ferroelectric orthorhombic hafnia (uniaxial [010] strain of -3%) was studied in DD-RSH-CAM, where its computed lowest direct bandgap equals 7.154 eV. As measured, unstrained HfO2 (monoclinic, P21/c) has a smallest direct gap of 5.61 eV (powder, 300 K, diffuse reflectance).
Within PBEsol, Y5Zn (space group P4/mmm, #123) is found to have an electronic DOS in a window of about ±0.2 eV centered on the Fermi energy of 1.304 states/eV per atom, a GH of 27.91 GPa, a Young's modulus (Voigt–Reuss–Hill average) of 69.65 GPa, a C11 of 82.28 GPa, a C12 of 24.93 GPa and a C13 of 33.03 GPa.
Within r2SCAN, AlB2PAs2 (space group Imm2, #44) (at 10 GPa) is found to have a largest P–ligand distance in the first coordination shell of 1.937 Å and a volumetric change of -7.045 %.
Sb3GaP4 (space group P3m1, #156) was studied in MACE-MPA-0 (machine-learned potential) (remark: without LO-TO splitting), where its highest optical phonon frequency at Γ equals 322 1/cm.
Zr3IrRh2Zn3 (space group P-62m, #189) was studied in BEEF-vdW, where its electronic DOS in a window of about ±0.2 eV centered on the Fermi energy equals 0.826 states/eV per atom.
Within HSE12, Mg3Zn3Se4Te2 (space group P3m1, #156) is found to have a computed energy gap of 2.21 eV.
Cd4Hg2Se2Te3S (space group C2, #5) was studied in HSE06, where its highest Gamma-point phonon wavenumber of the calculated cell equals 249.9 1/cm and its formation energy referenced to the Imm2 phases of Cd2HgSeTe2 and Cd2HgSeS2 equals 17.04 meV per atom.
Within PET-OMAD-S (machine-learned potential), InGa2Bi3 (space group I-4m2, #119) (remark: metallic, and in good metals electrons carry most of the heat; the lattice part leaves out scattering by electrons, so may be too high) is found to have a minimum optical phonon frequency ω_min at the Γ point (imaginary modes negative) of 26.45 1/cm, an average lattice thermal conductivity at room temperature of 3.482 W/mK, an in-plane (⊥ c) lattice thermal conductivity at room temperature of 3.700 W/mK, a phonon thermal conductivity along the c-axis at room temperature of 3.045 W/mK and a directionally averaged lattice thermal conductivity at room temperature without isotope scattering of 3.487 W/mK.
Ti2RhPt (space group P4/mmm) was studied in r2SCAN, where its electronic DOS in a window of about ±0.4 eV centered on the Fermi energy equals 1.024 states/eV per atom and its highest Gamma-point phonon wavenumber of the calculated cell equals 286.5 1/cm.
Within PET-MAD-S 1.6 (machine-learned potential), Fr2KLaI6 (space group Fm-3m, #225) (remark: without LO-TO splitting) is found to have a highest optical phonon frequency at Γ of 137 1/cm.
Y2Ag2ZnHgGa4 (space group C222) was studied in HSE06, where its electronic DOS in a window of about ±0.2 eV centered on the Fermi energy equals 0.290 states/eV per atom.
FePt3B2 (space group Fmm2) (on the lattice of FeNi3B2) was studied in r2SCAN, where its electronic DOS in a window of about ±0.2 eV centered on the Fermi energy equals 0.470 states/eV per atom, its spin polarization near the Fermi level equals -25.70 % and its maximum local spin moment equals 2.056 μ_B.
Within PBEsol, Na2SrGeCl6 (space group R3, #146) is found to have an εs of 11.1.
Within r2SCAN, ZrSiCSn (space group P3m1, #156) is found to have a computed energy gap of 0.00 eV.
Within r2SCAN, CaCoMnGe2 (space group I-4m2, #119) (+0.5% (001) biaxial strain) is found to have an electronic DOS in a window of about ±0.2 eV centered on the Fermi energy of 0.686 states/eV per atom, a spin polarization near the Fermi level of -26.05 %, a maximum local spin moment of 3.601 μ_B, a strain energy per atom of 2.894 meV per atom and an avg. in-plane stress (+ = tension) of 1.843 GPa.
Within r2SCAN, SnGe2 (space group P-3m1, #164) (+1% (0001) biaxial strain) is found to have an electronic DOS in a window of about ±0.2 eV centered on the Fermi energy of 0.044 states/eV per atom, a strain energy per atom of 2.246 meV per atom and an avg. in-plane stress (+ = tension) of 1.312 GPa.
CdZn3S4 (space group P-4m2, #115) was studied in PBEsol, where its minimum optical phonon frequency ω_min at the Γ point (imaginary modes negative) equals 55.33 1/cm, its average lattice thermal conductivity at room temperature equals 13.46 W/mK, its in-plane (⊥ c) lattice thermal conductivity at room temperature equals 14.82 W/mK and its directionally averaged lattice thermal conductivity at room temperature without isotope scattering equals 14.44 W/mK.
Within PET-MAD-S 1.6 (machine-learned potential), Ge4RuP4 (space group P1, #1) (+3% biaxial (001) strain at constant perpendicular cell length) is found to have a minimum optical phonon frequency ω_min at the Γ point (imaginary modes negative) of 127.3 1/cm.
TiZrInGa (space group P4mm, #99) was studied in AM05+SOC (remark: doubtful: it includes the strain energy of another functional's geometry), where its formation energy equals -0.42 eV atom⁻¹.
Within LDA, Zn5Ag (space group P4/mmm, #123) is found to have a bulk modulus B0 of 125 GPa.
Within PET-OMat-S+D3(BJ) (machine-learned potential), Sc6InYN8 (space group R3m) is found to have an average volume per atom of 11.8 Å³ per atom.
Within HSEsol+SOC, SrHOBr (space group P6_3mc, #186) is found to have a C13 of 20.42 GPa, a C33 of 63.98 GPa, a C44 of 11.19 GPa, a VRH Poisson's ratio of 0.316, a polycrystalline longitudinal sound velocity of 3.888 km/s and an isotropic aggregate VS of 2.015 km/s.
HfZrCSe (space group P-6m2, #187) (cell parameters taken from HfZrCS) was studied in PBEsol, where its 300 K lattice-scattering resistivity in the basal plane equals 9.941 uOhm cm, its c-axis resistivity due to electron-phonon scattering at room temperature equals 16.19 uOhm cm, its electron-phonon coupling strength λ equals 0.108 and its 300 K electron mean free path equals 30.66 nm.
Within HSE06, Hg5Se2Te3 (space group R3m, #160) (uniaxial [1-100] strain of +1.5%) is found to have an average volume per atom of 33.1 Å³ per atom.
fluorite-type PtSn2 (-1.2% (110) biaxial strain) was studied in SCAN, where its electronic DOS in a window of about ±0.2 eV centered on the Fermi energy equals 0.303 states/eV per atom and its avg. Fermi velocity vF equals 8.938 10⁵ m/s.
Ta5Ni (space group C2/m) was studied in PET-OMat-S (machine-learned potential) (remark: without LO-TO splitting), where its highest optical phonon frequency at Γ equals 177 1/cm.
Pb3HgSn2S6 (space group C2/m, #12) was studied in HISS+SOC, where its computed energy gap equals 0.65 eV.
Cs2LiInCl6 (space group P-3m1, #164) was studied in r2SCAN+D3(BJ)-ATM, where its average volume per atom equals 28.3 Å³ per atom. Measurements on Cs2LiInCl6 (R-3m) find a volume of 28.02 Å³/atom (diffraction).
HfW2C2 (space group R-3m) was studied in r2SCAN, where its ρ_calc equals 15.36 g cm⁻³, its average nearest-neighbor distance equals 2.161 Å, its lattice parameter a equals 3.094 Å, its c equals 22.31 Å and its average distance from the W site to its 3 nearest neighbors equals 2.130 Å.
Within r2SCAN+rVV10, Mn2CdGe (space group I4mm, #107) (remark: doubtful: the cells may be in different spin or electronic states, so their differences needn't come from the stated change) is found to have an electronic DOS in a window of about ±0.2 eV centered on the Fermi energy of 0.511 states/eV per atom and an avg. Fermi velocity vF of 2.453 10⁵ m/s.
Within PBEsol, rhombohedral BFO (space group R3c, #161) (uniaxial [0001] strain of -0.5%) (remark: without LO-TO splitting) is found to have a highest optical phonon frequency at Γ of 563 1/cm. In the lab, unstrained BiFeO3 (rhombohedral R3c) shows a highest zone-centre phonon of 525 cm⁻¹ (bulk sample, E mode, Raman spectroscopy).
InSi (space group Cmcm, #63) was studied in GAM (remark: doubtful), where its avg. Fermi velocity vF equals 11.07 10⁵ m/s.